Computed values

CTe₂ (space group Pbcn, #60) / r2SCAN+D3(BJ) / density: 4.233 g/cm³ / mean distance to the nearest neighbour: 1.904 Å / lattice constant a: 6.510 Å / lattice constant b: 8.373 Å / lattice constant c: 7.692 Å / mean distance from the Te site to its first shell of neighbours: 1.904 Å
CFN (space group Pmmn, #59) / PBEsol+D3(BJ)-ATM (remark: doubtful: it relaxed to a cell whose proportions differ from the given one's by over 8%) / volume: 17.3 Å³/atom
In₃AlSb₄ (space group Cm, #8) / SCAN (remark: doubtful: the gap is so narrow that the bands may be crossed or inverted) / calculated smallest direct gap: 0.082 eV
Cu₁₂Ga₃Ge (space group Fmm2, #42), under biaxial strain of +1% in the (100) plane / GGA-PBEsol / density of states within about 0.4 eV of the Fermi level: 0.302 states/eV per atom / energy relative to the unstrained cell: 1.935 meV/atom / mean in-plane stress, positive in tension: 2.557 GPa
Mg₂MnN₃ (space group P-1, #2) / r²SCAN / largest spin moment on one atom: 1.404 μB
SnO (space group Cmce, #64), at 6 GPa / mBEEF / hole mass (harmonic mean over directions): 0.759 m_e
Mg₄CuZnGa₂ (space group R-3m, #166) / r²SCAN / formation energy: -0.09 eV/atom
Ta₃Co₇RuAl (space group P3m1, #156) / r²SCAN / formation energy: -0.16 eV/atom
Y₂GaAlN₄ (space group C2/m, #12), +0.5% [010] uniaxial strain / GGA-PBEsol / volume: 11.6 Å³/atom
L10 FePt (space group P4/mmm, #123) / PBEsol+SOC / magnetic moment: 1.59 μB/atom [experiment: net moment 1.7 μB/atom]
Ga₂Al₃AsSb₄ (space group Cm, #8), +2% [010] uniaxial strain, lateral dimensions fixed / PET-OMat-S (machine-learned potential) / energy relative to the unstrained cell: 3.174 meV/atom / uniaxial stress, positive in tension: 1.751 GPa
Fe₂Co (space group P-3m1, #164), under biaxial strain of -1.2% in the (0001) plane / MEAM (force field) / energy relative to the unstrained cell: 4.577 meV/atom / mean in-plane stress, positive in tension: -5.382 GPa
LuAu2 (space group P6/mmm), +3.6% uniaxial strain along [0001], other dimensions held / OFR2 (remark: doubtful) / energy relative to the unstrained cell: 7.892 meV/atom
Ca₂IrInO₆ (space group C2/m, #12) / MGGAC / magnetic moment: 0.20 μB/atom
GaSc₂InN₄ (space group P2/m, #10) / GGA-PBEsol / density: 6.161 g/cm³ / mean distance to the nearest neighbour: 2.211 Å / lattice constant a: 5.379 Å / lattice constant b: 3.190 Å / lattice constant c: 5.518 Å / β of the conventional cell: 109.8 °
AlGa2N3 (space group Cmc21) / PET-OMAD-S (machine-learned potential) / formation energy: -0.91 eV/atom
PtMoTe₄ (space group C2/m, #12) / r2SCAN+rVV10 / density: 8.546 g/cm³ / mean distance to the nearest neighbour: 2.710 Å / lattice constant a: 13.49 Å / lattice constant b: 3.750 Å / lattice constant c: 7.060 Å / β of the conventional cell: 119.3 °
Be3PbS4 (space group P-43m) / PET-OMat-S (machine-learned potential) (remark: doubtful: the cell is unstable against strain in DFT) / elastic constant C11: 91.78 GPa / elastic constant C12: 52.58 GPa / elastic constant C44: -12.73 GPa
LaPdAs (space group I4₁md, #109) / HSE / volume: 22.6 Å³/atom
CoPdSi (space group P4/nmm, #129) / MACE-MPA-0 (machine-learned potential) / volume: 13.7 Å³/atom
MgSn₅O₆ (space group P4mm, #99), under biaxial strain of -1% in the (001) plane / MACE-MPA-0+D3(BJ) (machine-learned potential) / energy relative to the unstrained cell: 1.673 meV/atom / mean in-plane stress, positive in tension: -1.525 GPa
Ga₂YB₂N₅ (space group R3m, #160) / r²SCAN / volume: 10.3 Å³/atom
KVS₂O₈ (space group C2/m, #12) / SCAN / largest spin moment on one atom: 1.838 μB
Al₄SnSiTe₂ (space group I-4, #82), (001) in-plane biaxial strain of +2%, no out-of-plane cell relaxation / HSE / mean distance to the nearest neighbour: 2.575 Å / shortest distance from Al to its first shell of neighbours: 2.472 Å / longest distance from Al to its first shell of neighbours: 2.810 Å